DFT results

## NpB2C (R-3m)
r²SCAN results
highest spin moment in any atom-centred sphere: 3.07 μ_B
measured: ordered moment 0.3 μB (for Np, 4 K, 237Np Mössbauer spectroscopy)